With r²SCAN, we obtain for U4Ni2C5 in Pmmm a mean atomic volume of 13.7 Å³ per atom.

Calculations on Pd2Cu5 in C2/c with r²SCAN+rVV10 yield a total magnetic moment per atom of 0.00 μ_B/atom.

With the study of a defect (r²SCAN, against HSE06's band edges), we obtain for the sodium interstitial (Na_i) in CuGaOS in P21/c an E_f(defect) at EF = (EV + EC)/2 for the most favorable chemical potentials of 0.96 eV and an interstitial formation energy at mid-gap (elemental reference) of -1.06 eV.

Calculations on α-MnO2 with r²SCAN+U+rVV10 yield a maximum magnetic moment on an individual atom of 2.58 Bohr magnetons, a spontaneous magnetization of 0.00 T and an energy of the lowest non-ferromagnetic order relative to the ferromagnetic state of -22 meV per magnetic atom. As measured, MnO2 (P42/mnm) has an ordered moment of 2.34 μB (for Mn).